First-principles data

Crystal & Symmetry & Method & B$_{0}$ [GPa] & measured \\
\hline
PbSe & I4/mmm & r2SCAN+rVV10 & 54 & PbSe (rock salt, Fm-3m): bulk modulus 47.9 GPa (298 K, high-pressure neutron powder diffraction) \\
Cs$_{2}$AgSiBr$_{5}$Cl & I4mm & r2SCAN & 26 & - \\
Nb$_{3}$Pt$_{2}$ & P6$_{3}$/mmc & r2SCAN & 184 & - \\
UO$_{3}$ & P6/mmm & rVV10 & 195 & - \\